DFT results

- ordered Ta0.1Nb0.9 (space group P4/mmm, no. 123), -1% biaxial strain in the (001) plane: r²SCAN cell length a 3.267 Å, cell parameter along the c axis 16.71 Å, mass per unit volume 9.471 g/cm3, average nearest-neighbor distance 2.848 Å, minimum first-shell distance around Nb 2.844 Å, maximum first-shell bond length around niobium 2.860 Å
- Al2TiO5 (aluminum titanate) (space group Pnnm, no. 58), at 10 GPa: r²SCAN cell length a 7.648 Å, b lattice parameter 8.036 Å, cell parameter along the c axis 5.737 Å, mass per unit volume 3.425 g/cm3, average nearest-neighbor distance 1.801 Å, minimum first-shell distance around Ti 1.765 Å [experimental value: Al2TiO5 (Cmcm) at ambient pressure: density = 3.702 g/cm³]
- CdSnSSe (space group Pmm2, no. 25): r2SCAN+rVV10 cell length a 3.978 Å, b lattice parameter 4.056 Å, cell parameter along the c axis 11.91 Å, mass per unit volume 5.914 g/cm3, average nearest-neighbor distance 2.690 Å, minimum first-shell distance around S 2.545 Å
- Mn2CoAl (space group F-43m, no. 216): r²SCAN cell length a 5.907 Å, mass per unit volume 6.311 g/cm3, average nearest-neighbor distance 2.558 Å, minimum first-shell distance around Al 2.558 Å, maximum first-shell bond length around aluminum 2.558 Å [experimental value: a = 5.798 Å (polycrystal, powder X-ray diffraction)]
- PuGe2 (space group C2/c, no. 15): GGA-PBEsol cell length a 5.597 Å, b lattice parameter 5.593 Å, cell parameter along the c axis 8.321 Å, mass per unit volume 10.54 g/cm3 [experimental value: PuGe2 (ThSi2 type, I41/amd): density = 10.98 g/cm³ (Ge-rich, X-ray density)]
- Hg2SnS2Te (space group I4/mmm), at 3 GPa: r²SCAN cell length a 4.187 Å, cell parameter along the c axis 16.33 Å, mass per unit volume 8.256 g/cm3, average nearest-neighbor distance 2.643 Å, minimum first-shell distance around Sn 2.723 Å, maximum first-shell bond length around tin 2.960 Å
- BaIrIn2 (space group Cmcm, no. 63), +0.5% biaxial strain in the (001) plane: r²SCAN cell length a 4.511 Å, b lattice parameter 11.70 Å, cell parameter along the c axis 8.015 Å, mass per unit volume 8.782 g/cm3, average nearest-neighbor distance 2.883 Å, minimum first-shell distance around In 2.797 Å [experimental value: BaIrIn2 (Cmcm): a = 4.433, b = 11.513, c = 8.06 Å (diffraction, on the paper's own axes)]
- Na2BaSiSe4 (space group I-42m): HSE cell length a 7.445 Å, cell parameter along the c axis 8.152 Å, mass per unit volume 3.875 g/cm3, average nearest-neighbor distance 2.555 Å
- Co2B (dicobalt boride) (space group Fddd, no. 70), no spin: r²SCAN cell length a 4.033 Å, b lattice parameter 7.154 Å, cell parameter along the c axis 13.85 Å, mass per unit volume 8.555 g/cm3, average nearest-neighbor distance 2.076 Å [experimental value: Co2B (I4/mcm): density = 8100 kg/m³]
- Sr2Au6In (space group Fm-3m, no. 225): r²SCAN cell length a 9.515 Å, mass per unit volume 11.35 g/cm3, average nearest-neighbor distance 2.866 Å, minimum first-shell distance around Au 2.718 Å, maximum first-shell bond length around gold 2.884 Å
- C4H12Br4FeAs (space group F-43m), at 1 GPa: HSE06+D3 cell length a 10.79 Å, mass per unit volume 2.700 g/cm3, average nearest-neighbor distance 1.408 Å, minimum first-shell distance around H 1.087 Å, maximum first-shell bond length around hydrogen 1.087 Å, change in cell volume -9.914 %
- AuVF6 (space group R-3), +1% uniaxial strain along [0001]: HSE cell length a 5.452 Å, cell parameter along the c axis 15.11 Å, mass per unit volume 4.634 g/cm3, average nearest-neighbor distance 1.870 Å, minimum first-shell distance around Au 2.483 Å, maximum first-shell bond length around gold 2.483 Å
- Co5Pd4Ni (space group P3m1, no. 156): GGA-PBEsol cell length a 2.614 Å, cell parameter along the c axis 20.78 Å, mass per unit volume 10.52 g/cm3, average nearest-neighbor distance 2.504 Å, minimum first-shell distance around Ni 2.428 Å, maximum first-shell bond length around nickel 2.614 Å
- ordered BeS0.5Te0.5 (space group I-42d, no. 122): r²SCAN cell length a 5.266 Å, cell parameter along the c axis 10.49 Å, mass per unit volume 4.056 g/cm3, average nearest-neighbor distance 2.216 Å
- Hf2TaCo9 (space group R-3m, no. 166), +2.25% biaxial strain in the (0001) plane: r²SCAN cell length a 4.785 Å, cell parameter along the c axis 22.85 Å, mass per unit volume 11.75 g/cm3, average nearest-neighbor distance 2.426 Å, minimum first-shell distance around Ta 2.762 Å, maximum first-shell bond length around tantalum 3.131 Å
- C5FeO5 (space group C2/c): r2SCAN+rVV10 cell length a 11.45 Å, b lattice parameter 6.611 Å, cell parameter along the c axis 9.019 Å, mass per unit volume 2.008 g/cm3, average nearest-neighbor distance 1.201 Å, angle between the a and c axes of the conventional cell 108.4 ° [experimental value: a = 11.71, b = 6.8, c = 9.28 Å (X-ray diffraction, on the paper's own axes)]